We ran DFT (LDA) on ZrTiMoO6 [Cm] and found that its calculated band gap is 0.00 eV.

We ran MACE-MPA-0 (machine-learned potential) on CoNiSi4 [Pmmn] (-1.5% biaxial strain in the (100) plane) and found that its volume is 12.9 Å³/atom.

We ran LDA (VWN) on ScHf2As [Cmcm] and found that its calculated band gap is 0.00 eV.

When PbSn2ZnTe4 [P2/m] is calculated with DFT-PBEsol, the volume is 29.5 Å³/atom.

We ran DFT-PBEsol on AuCuS [Cmcm] and found that its volume is 17.9 Å³/atom.

We ran DFT (r2SCAN) on Sc2NbB6 [P6/mmm] (under +3.6% shear between [11-20] and [1-100]) and found that its density of states within about 0.2 eV of the Fermi level is 0.176 states/eV per atom, its energy relative to the unstrained cell is 10.33 meV/atom and its shear stress is 9.592 GPa.

We ran DFT (r2SCAN) on NbRu2Ni [P4/mmm] (-1.2% biaxial strain parallel to (100)) and found that its volume is 13.5 Å³/atom.

We ran DFT-PBEsol on ScRu2 [Fd-3m] and found that its density of states within about 0.2 eV of the Fermi level is 1.042 states/eV per atom, its shear modulus (Hill average) is 46.30 GPa, its Young's modulus (Hill average) is 129.3 GPa, its elastic constant C11 is 239.2 GPa, its elastic constant C12 is 193.0 GPa and its elastic constant C44 is 73.51 GPa.

We ran DFT-PBEsol on Ti6GeSb [Pm-3] and found that its Poisson's ratio (Hill average) is 0.340, its longitudinal speed of sound in a polycrystal is 5.622 km/s, its transverse speed of sound in a polycrystal is 2.768 km/s and its elastic Debye temperature is 365.1 K.

We ran DFT (r2SCAN) on Fe5Ir [Amm2] and found that its density of states within about 0.2 eV of the Fermi level is 1.153 states/eV per atom and its spin polarisation near the Fermi level is -45.15 %.

When AgCu2BiSe4 [I-42m] is calculated with SevenNet-l3i5 (machine-learned potential), the bulk modulus is 53 GPa.

When ordered In0.2Al0.8P0.8Sb0.2 [R3m] (+1% biaxial strain parallel to (0001)) is calculated with hybrid DFT (HSE06), the mean electron mass is 0.35 m_e.

Experimentally, La2Zn17 (R-3m) has a volume of 16.89 Å³/atom (diffraction). We ran PET-OMat-S (machine-learned potential) on La2Zn17 [R-3m] and found that its volume is 16.9 Å³/atom.

We ran DFT-PBEsol on CrFe5Al2 [I4/mmm] and found that its transverse speed of sound in a polycrystal is 3.994 km/s and its elastic Debye temperature is 596.0 K.

When MgGa [C2/m] (uniaxially strained by +0.8% along [001]) is calculated with BEEF-vdW, the density of states within about 0.2 eV of the Fermi level is 0.396 states/eV per atom and the mean Fermi velocity is 10.49 10⁵ m/s.

Experimentally, Ta0.40W0.60 (alloy, A2 (bcc), Im-3m) has a Debye temperature of 317 K (calorimetric, low-temperature limit). We ran hybrid DFT (HSE06) on Ta2W3 [I4/mmm] and found that its elastic constant C33 is 441.2 GPa, its elastic constant C44 is 82.60 GPa, its Poisson's ratio (Hill average) is 0.338, its longitudinal speed of sound in a polycrystal is 4.734 km/s, its transverse speed of sound in a polycrystal is 2.339 km/s and its elastic Debye temperature is 306.7 K.

When KHBr2 [I4/mcm] (under +1.5% shear between [001] and [100]) is calculated with DFT (r2SCAN), the mean electron mass is 0.36 m_e.

We ran hybrid DFT (HSE06) on W2CoPd2Si4 [P3m1] and found that its density of states within about 0.2 eV of the Fermi level is 0.394 states/eV per atom.

We ran SevenNet-l3i5 (machine-learned potential) on GePb5C5Sn [Pmm2] and found that its lowest optical phonon at the zone centre (negative if imaginary) is 22.97 cm⁻¹.

When HfSnS2Se2 [P2/m] is calculated with r²SCAN+D3(BJ), the volume is 24.5 Å³/atom.

When CuAgGa2Se4 [P1] is calculated with DFT (r2SCAN), the energy of formation is -0.49 eV/atom.

We ran rVV10 on CuFeBi [P4/nmm] (remark: without LO-TO splitting) and found that its top optical phonon is 216 cm-1.

When Fe4CoPd2Ni [P4/mmm] is calculated with OFR2, the net moment is 1.73 μB/atom.

We ran DFT-PBEsol on Mo6Al7 [R-3m] (uniaxially strained by -2% along [0001]) and found that its volume is 14.5 Å³/atom.